Simulation summary

compound & space group & system & method & remark & net magnetic moment μ [μB per atom] & measured \\
\hline
IrPdO$_{4}$ & Cmmm, #65 & under biaxial strain of +1.5% in the (001) plane & M06-SX & - & 0.18 & - \\
Fe$_{3}$Pt$_{2}$Pd & P4/mmm, #123 & - & r²SCAN & - & 1.77 & - \\
CrCu$_{5}$ & Cmmm, #65 & - & HSE06 & not the ground state & 0.74 & - \\
Rh$_{7}$Co & Fm$\bar{3}$m, #225 & - & HISS & not the ground state & 0.43 & - \\
Ti$_{3}$MnFe$_{2}$ & P4/mmm, #123 & under an applied pressure of 8 GPa & r2SCAN+SOC & - & 0.09 & - \\
TiPtFeAl & I$\bar{4}$m2, #119 & - & r²SCAN & - & 0.25 & - \\
YCo$_{4}$Ga & F$\bar{4}$3m, #216 & [001] axis strained uniaxially by -1% & SCAN & - & 1.04 & unstrained YCo4Ga (alloy, P6/mmm): saturation moment per atom 0.7167 μB (4 K, magnetisation to 9 T) \\
Mg$_{2}$Co$_{3}$Ga & R$\bar{3}$m, #166 & under biaxial strain of -1% in the (0001) plane & AM05 & - & 0.63 & - \\
NiC$_{2}$N$_{2}$SeS & Cm, #8 & [010] axis strained uniaxially by +1.5% & TASK & - & 0.29 & - \\
RbCrF$_{6}$ & R$\bar{3}$, #148 & under biaxial strain of -3.6% in the (0001) plane & mBJ & - & 0.12 & - \\
Pt$_{8}$Ni$_{2}$ZnHg & I4/mmm, #139 & - & GGA-PBEsol & - & 0.23 & - \\
FePb$_{2}$ & P4$_{2}$/mnm, #136 & - & optB88-vdW & not the ground state & 0.58 & - \\